{"compound": "Al4CuInO8", "space_group": "F-43m", "method": "HSE06 hybrid DFT", "calculated gap between filled and empty levels [eV]": 1.626}
{"compound": "B2CdGeO6", "space_group": "R-3", "method": "DD-PBE0", "calculated widest gap near the Fermi level [eV]": 6.649, "calculated gap between filled and empty levels [eV]": 6.649}
{"compound": "Nb5Te4", "space_group": "I4/m", "system": "(110) surface, 14.5 Å film", "method": "r2SCAN+SOC", "density of states within about 0.2 eV of the Fermi level [states/eV per atom]": 0.510}
{"compound": "N8TiZr7", "space_group": "P4/mmm", "method": "r2SCAN+SOC", "density of states within about 0.4 eV of the Fermi level [states/eV per atom]": 0.337}
{"compound": "CuIn4", "space_group": "P4/nbm", "method": "r2SCAN meta-GGA", "remark": "doubtful; without LO-TO splitting", "highest zone-center phonon frequency [cm⁻¹]": 179}
{"compound": "BiKPb", "space_group": "P6_3mc", "method": "PET-OMAD-S (machine-learned potential)", "volume [Å³ per atom]": 38.9}
{"compound": "BaSrSb2H2", "space_group": "P1", "method": "r2SCAN meta-GGA", "volume [Å³ per atom]": 27.7}
{"compound": "As2BiK4Mg4Sb", "space_group": "I4mm", "method": "DFT (PBEsol)", "shear modulus (Hill average) [GPa]": 16.62, "Young's modulus (Hill average) [GPa]": 40.88, "highest zone-centre vibration of the computed cell [cm⁻¹]": 293.3, "energy of mixing from K2Mg2AsBi and K2Mg2AsSb in the P4mm structure [meV/atom]": 0.460, "Poisson's ratio (Hill average)": 0.230, "longitudinal speed of sound in a polycrystal [km/s]": 3.690}
{"compound": "Y4BiTe3", "space_group": "I4/mmm", "system": "(100) surface, 6.1 Å film", "method": "DFT (PBEsol)", "remark": "doubtful", "density of states within about 0.2 eV of the Fermi level [states/eV per atom]": 0.550}
{"compound": "B6Ba2O12Pb", "space_group": "R-3", "system": "Rb incorporated on the Ba sublattice, site fraction 1/4", "method": "HSE06 hybrid DFT", "calculated widest gap near the Fermi level [eV]": 3.772, "calculated gap between filled and empty levels [eV]": 1.093, "net spin moment of the cell [μB]": 1, "largest spin moment on one atom [μB]": 0.237}
{"compound": "KSn2I5", "space_group": "Fmmm", "system": "Al substituting for Sn, 1 in 8", "method": "AM05", "remark": "doubtful", "calculated widest gap near the Fermi level [eV]": 0.711}
{"compound": "Hf2MgO5", "space_group": "Cmcm", "method": "SevenNet-0 (machine-learned potential)", "volume [Å³ per atom]": 13.5}
{"compound": "La3Ag3In", "space_group": "P-1", "method": "OFR2", "density of states within about 0.4 eV of the Fermi level [states/eV per atom]": 1.075}
{"compound": "inverse Heusler CoGaMn2", "method": "DFT (PBEsol)", "remark": "doubtful", "lattice constant a [Å]": 5.664, "density [g/cm³]": 8.721, "mean distance to the nearest neighbour [Å]": 2.452, "shortest distance between two atoms [Å]": 2.452, "experimental value": "a = 5.865 Å (X-ray diffraction)"}
{"compound": "(010)-oriented Mo6TaTi2 surface", "space_group": "C2/m", "system": "19.8 Å thick film", "method": "DFT (PBEsol)", "work function [eV]": 4.78}
{"compound": "Al4Co4Ir2NiPtTi4", "space_group": "I-42m", "method": "DFT (PBEsol)", "formation energy [eV per atom]": -0.76}
{"compound": "AlN2Sc", "space_group": "P-4m2", "method": "HSE06 hybrid DFT", "elastic Debye temperature [K]": 641.6}
{"compound": "AlBGa2N4", "space_group": "P-42m", "system": "neutral N self-interstitial, 32 atoms per supercell", "method": "AK13", "net spin moment of the cell [μB]": 1, "largest spin moment on one atom [μB]": 0.539}
{"compound": "(110)-oriented Ag2Al2Sr surface", "space_group": "P4/nmm", "system": "4.4 Å thick film", "method": "DFT (PBEsol)", "work function [eV]": 3.41}
{"compound": "Co", "space_group": "P6/mmm", "system": "(0001) surface, 6.4 Å film", "method": "HSE06 hybrid DFT", "remark": "doubtful: the run may have ended in a false, metastable or unconverged electronic or spin state", "work function [eV]": 4.78, "experimental value": "Co (hcp, P63/mmc): work function 5.1 eV ((0001) face, 300 K, photoemission)"}
{"compound": "CrGaO6V2", "space_group": "R3", "system": "Ni incorporated on the vanadium sublattice (site 1 of 2), site fraction 1/8", "method": "r2SCAN meta-GGA", "substitution energy [eV]": 2.96}
{"compound": "(010)-oriented InSb3Se6 surface", "space_group": "P2_1/m", "system": "8.2 Å thick film", "method": "DFT (PBEsol)", "surface energy [J/m²]": 0.29}
{"compound": "HfTaSeTeS2", "space_group": "Pm", "method": "r2SCAN+rVV10", "density of states within about 0.4 eV of the Fermi level [states/eV per atom]": 0.401, "energy of mixing from HfTaSeTe3 and HfTaSeS3 in the Pm structure [meV/atom]": 22.59}
{"compound": "(001)-oriented NiPt2 surface", "space_group": "I4/mmm", "system": "5.5 Å thick film", "method": "HSE06 hybrid DFT", "calculated band gap [eV]": 0.00}